At the r2SCAN+D3(BJ) level, a 2D sheet of IrSnS4 (P2/m, no. 10) (2-layer) shows an average nearest-neighbor distance of 2.363 Å, a vertical distance between the top and bottom atoms of 7.273 Å and a mean interlayer d-spacing of 4.668 Å.
According to HSE06+D3(BJ), Pd substituting for Cu in CuSiO3 (Pmma) (1 in 6) (remark: not the ground state; doubtful) has a theoretical largest eigenvalue gap in the neighborhood of the Fermi level of 3.757 eV, a theoretical E_gap (HOMO-LUMO) of 3.757 eV, a total magnetization of the cell of 1 μB and a largest on-site spin moment of 0.761 μB. As measured, undoped CuSiO3 (dehydrated dioptase, R-3) has a band gap of 3.52 eV (powder, 300 K, UV-VIS reflectance).
At the MACE-MPA-0 (machine-learned potential) level, LaCoGe3 (I4mm) shows an average volume per atom of 19 Å3/atom. In the lab, it shows a volume of 18.67 Å³/atom (diffraction).
At the vdW-DF2 level, the (010) surface of PbSnSSe (Cm) (18.8 Å film) shows an electron affinity χ of 4.0 eV.
According to TM, Cu4Ge2Se5S (P1) (remark: doubtful: the gap is so narrow that the bands may be crossed or inverted) has a theoretical electronic band gap of 0.1 eV.
At the LDA level, AlSiS3 (P-31m) shows an electron band mass of 0.41 mₑ.
According to PBEsol, a neutral missing yttrium atom (VY) in BaY2O4 (Cmcm, no. 63) (periodic cell with 28 atoms) has a total magnetization of the cell of 3 μB and a largest on-site spin moment of 0.558 μB.
At the HSE06 level, Tl4InBr5(110) surface (I4/m, no. 87) (thickness t = 14.6 Å) shows an electron affinity χ of 2.6 eV.